| Crystal | Space group | Case | Functional | Remark | Result | measured |
|---|---|---|---|---|---|---|
| orthorhombic Ga₂InCo₆Cr₃ | Immm, #71 | - | DFT-r2SCAN | - | Ga–neighbour distance averaged over the 8 closest atoms 2.464 angstrom | - |
| Sn3GeSi2 | P-1 | - | PET-MAD-S 1.6 (machine-learned potential) | - | polycrystalline P-wave velocity 4.475 km s⁻¹; polycrystalline shear wave velocity 2.540 km s⁻¹; elastic-constant Debye temperature TD 278.8 K | - |
| trigonal AgScSe₂ | P3̄m1, #164 | at 1 gigapascals | DFT-PBEsol | - | volume 20.5 Å3/atom | - |
| rhombohedral AlInPAs | R3m, #160 | (0001)-plane biaxial strain: -1% | DFT-HSE06 | - | calculated band gap Eg 2.02 eV | - |
| orthorhombic Hg₃CdRh₂ | Cmmm, #65 | +3% axial strain in the [010] direction | HISS+SOC | - | calculated band gap Eg 0.00 eV | - |
| L12 ZrAl3 | Pm-3m | at 3 GPa | HISS | - | calculated band gap Eg 0.00 eV | ZrAl3 (tetragonal, I4/mmm) at ambient pressure: band gap 0 eV (a metal, no gap) |
| ZrGa2Al | P4/mmm | - | DFT-HSE06 | without LO-TO splitting | maximum zone-center phonon frequency (no LO-TO splitting) 292 cm-1 | - |
| tetragonal Al₃Ru | P4/nmm, #129 | - | DFT-HSE06 | doubtful: it includes the strain energy of another functional's geometry | heat of formation -0.55 eV atom⁻¹ | - |
| trigonal Sn₂HfS₃Se₃ | P3m1, #156 | - | rVV10 | - | heat of formation -0.75 eV atom⁻¹ | - |
| cubic CdHe₂HfF₆ | Fm3̄m, #225 | - | DFT-HSE06 | - | lowest q = 0 optical phonon frequency ν_opt (minus sign if imaginary) 49.41 cm-1 | - |
| cubic TlIrBe₄ | F4̄3m, #216 | - | LDA (VWN) | - | electronic density of states near the Fermi level (within about 0.2 eV) 0.190 states/eV per atom | - |
| tetragonal ScZn₂LiSe₄ | I4̄2m, #121 | - | DFT-r2SCAN | - | volume 24.3 Å3/atom | - |
| hexagonal Zn₆AgPt | P6̄m2, #187 | - | DFT-PBEsol | - | electronic density of states near the Fermi level (within about 0.2 eV) 0.292 states/eV per atom | - |
| rhombohedral Hf₃Te₂Se | R32, #155 | - | DFT-PBEsol | - | heat of formation -0.88 eV atom⁻¹ | - |
| orthorhombic Au₂Pt | Cmcm, #63 | - | DFT-r2SCAN | - | dimensionless electron–phonon coupling λel-ph 0.157; electron mean free path λ (300 K) 31.30 nm | - |
| tetragonal HgNaCsS₂ | I4̄m2, #119 | - | DFT-HSE06 | - | calculated density 4.910 g/cm3; ⟨dNN⟩ 2.890 angstrom; cell length a 4.443 angstrom; cell parameter along the c axis 14.41 angstrom; average of the 4 shortest interatomic distances from the S site 2.664 angstrom | - |
| LiCuGa2SeS3 | P1 | - | DFT-HSE06 | - | volume 20.2 Å3/atom | - |
| tetragonal Al₂RhPt | I4̄m2, #119 | at the lattice parameters of PtNiAl₂ | r²SCAN+rVV10 | - | in-plane ρ0 × λ (⊥ c) 9.365 10⁻¹⁶ Ω m²; ρλ along the c-axis 10.33 10⁻¹⁶ Ω m² | - |
| trigonal MoW₃S₄Te₄ | P3m1, #156 | -3% (0001) biaxial strain, out-of-plane dimension fixed | HISS | - | calculated band gap Eg 0.00 eV | - |
| Sn2SSe2Te | P3m1 | - | rev-vdW-DF2 | without LO-TO splitting | maximum zone-center phonon frequency (no LO-TO splitting) 269 cm-1 | - |
| Mg2Y3Ag | P4/mmm | - | DFT-HSE06 | without LO-TO splitting | maximum zone-center phonon frequency (no LO-TO splitting) 226 cm-1 | - |
| orthorhombic GaInSc₂LuN₅ | Imm2, #44 | - | DFT-r2SCAN | - | largest normal-mode wavenumber at the simulation cell's Brillouin-zone center 657.4 cm-1 | - |
| TaFe4Pd | F-43m | - | MACE-MPA-0 (machine-learned potential) | without LO-TO splitting | maximum zone-center phonon frequency (no LO-TO splitting) 250 cm-1 | - |
| monoclinic Zn₆Te₅O | Pm, #6 | - | DFT-PBEsol | - | heat of formation -0.43 eV atom⁻¹ | - |
| tetragonal GaCuPt₂ | P4/mmm, #123 | - | HSE12s | without LO-TO splitting | maximum zone-center phonon frequency (no LO-TO splitting) 213 cm-1 | - |
| hcp Au | P6₃/mmc, #194 | - | SevenNet-0 (machine-learned potential) | - | volume 18.2 Å3/atom | volume 17.77 Å³/atom (diffraction) |
| trigonal Ge₂Sn₃S₇Se₃ | P3m1, #156 | - | r²SCAN+D3(BJ) | - | harmonic mean of the directional hole effective masses 0.520 m0; GH 22.14 GPa; polycrystalline Young's modulus (Hill) 55.19 GPa; single-crystal elastic constant C11 133.0 GPa; single-crystal elastic constant C12 39.44 GPa | - |
| hexagonal PtLaTe | P6̄m2, #187 | - | DFT-HSE06 | - | volume 25.2 Å3/atom | - |
| tetragonal Rh₂ScCa | P4/mmm, #123 | - | DFT-r2SCAN | - | ħω_p (directional average) 5.817 eV; basal-plane Drude plasma energy ħω_p 5.959 eV; Drude plasma energy ħω_p along the c axis 5.523 eV; direction-averaged resistivity scaling figure of merit (ρ0λ) 12.41 10⁻¹⁶ Ω m²; in-plane ρ0 × λ (⊥ c) 11.81 10⁻¹⁶ Ω m²; ρλ along the c-axis 13.79 10⁻¹⁶ Ω m² | - |
| NaLaIn2Cl6 | R3 | - | rev-vdW-DF2 | doubtful | electron band mass 3.35 m0 | - |
| monoclinic InSbS₂Se | P2₁/m, #11 | - | r²SCAN+D3(BJ) | - | heat of formation -0.47 eV atom⁻¹ | - |
| tetragonal MgTi | P4/nmm, #129 | - | r²SCAN+D3(BJ)-ATM | - | calculated band gap Eg 0.00 eV | - |